Calculated properties

CuPt-ordered Ga2PAs (R3m) was studied in GW (G0W0 from PBE), where its calculated direct band gap equals 1.823 eV. In experiments on GaP0.5As0.5 (alloy, F-43m), the smallest direct gap is 2.04 eV (polycrystal, 1e+17 carriers per cm³, 300 K, electroreflectance).
PtSn3S6Se2 (C2/m, monoclinic) was studied in rev-vdW-DF2, where its ΔHf equals -0.46 eV per atom.
Within DFT (PBEsol), Ga2Si2O7 (C2/m, monoclinic) is found to have a bulk modulus B of 185 GPa.
BiAlS (Cmc21, orthorhombic) ((001) biaxial strain, ε = -1%) was studied in DFT (PBEsol), where its volume per atom equals 26.4 Å3/atom.
nitrosyl fluoride (NOF) (P212121, orthorhombic) was studied in rVV10, where its modulus of rigidity (Hill average) equals 5.21 GPa, its E_VRH equals 13.61 GPa and its Poisson's ratio (Voigt–Reuss–Hill average) equals 0.306.
NbTaN (Cm, monoclinic) was studied in r2SCAN meta-GGA, where its density of electronic states g(E) within roughly 0.2 eV on either side of the Fermi level equals 0.345 states/eV per atom.
Ni5V (Cmmm, orthorhombic) (uniaxial [001] strain of -1.5%) was studied in MEAM (force field) (remark: doubtful: it relaxed to a cell whose proportions differ from the given one's by over 8%), where its E_strain equals 3.014 meV atom⁻¹ and its uniaxial normal stress (compression negative) equals -5.699 GPa.
Within DFT (PBEsol), ordered Sc0.75Al0.25N (R-3m, rhombohedral) (remark: doubtful: the gap is so narrow that the bands may be crossed or inverted) is found to have a calculated energy band gap of 0.12 eV.
Zn3Cu2CaO6 (P31m, trigonal) was studied in DFT-LDA (remark: doubtful: it includes the strain energy of another functional's geometry), where its ΔHf equals -1.57 eV per atom.
ScAl6GaP8 (P3m1) was studied in PET-MAD-S 1.6 (machine-learned potential), where its ΔHf equals -0.74 eV per atom.
WMo3Se3Te5 (P3m1) (-3% biaxial strain in the (0001) plane) was studied in rev-vdW-DF2, where its volume per atom equals 22.4 Å3/atom.
NaSrHfNbO6 (F-43m) was studied in r2SCAN meta-GGA, where its electron effective mass m* equals 0.52 m_0.
Within r2SCAN meta-GGA, wolframite nickel(II) tungstate is found to have a volume per atom of 10.6 Å3/atom. In experiments on NiWO4 (P2/c), the volume is 10.65 Å³/atom (diffraction).
Within AM05, Ge3Si2C (P3m1) (+4.5% shear strain between [11-20] and [0001]) is found to have a density of electronic states g(E) within roughly 0.2 eV on either side of the Fermi level of 0.124 states/eV per atom.
Within LAK, WCsSO6 (P312, trigonal) is found to have a density of electronic states g(E) within roughly 0.2 eV on either side of the Fermi level of 0.231 states/eV per atom.
GaNbO4 (C2/m) (+3% biaxial strain in the (001) plane) was studied in vdW-DF-C09, where its calculated direct band gap equals 3.532 eV.
Within LAK, TiVGe2 (Pmm2) is found to have a density of electronic states g(E) within roughly 0.2 eV on either side of the Fermi level of 0.582 states/eV per atom and a ⟨vF⟩ of 4.585 10⁵ m/s.
Within HSE06 hybrid DFT, Cd3Au4Zr2 (P-3m1, trigonal) is found to have a calculated energy band gap of 0.00 eV.
CdSn3S4 (P-43m, cubic) was studied in DFT (PBEsol), where its lowest optical phonon frequency at Γ (imaginary shown as negative) equals -113.3 cm⁻¹, its optical absorption threshold at 10 per micron equals 1.458 eV, its reflectivity at 589 nm equals 28.84 %, its refractive index at 589 nm equals 2.867, its extinction coefficient at 589 nm equals 1.079 and its refractive index at 193 nm equals 1.014.
A freestanding sheet of tin(II) sulfide (SnS) was studied in DFT-LDA, where its ionisation energy equals 4.66 eV.
CuPd4Mn (P-1, triclinic) was studied in HSE06 hybrid DFT, where its density of electronic states g(E) within roughly 0.4 eV on either side of the Fermi level equals 0.343 states/eV per atom and its largest local magnetic moment (spin contribution) equals 4.401 μB.
Within TASK, VY2AsO8 (I-4, tetragonal) is found to have a 50th-percentile optical transition energy of 9.242 eV.
Within r2SCAN meta-GGA, Pb4CdS4Se (R3m, rhombohedral) (uniaxial [11-20] strain of +1.5%) is found to have a harmonic mean of the directional hole effective masses of 0.252 m_0, an E_strain of 0.960 meV atom⁻¹ and a uniaxial normal stress (compression negative) of 0.829 GPa.
Within HSE06 hybrid DFT, CrCa2O4 (I4/mmm, tetragonal) (AFM, alternating (101) planes) is found to have a largest local magnetic moment (spin contribution) of 2.005 μB.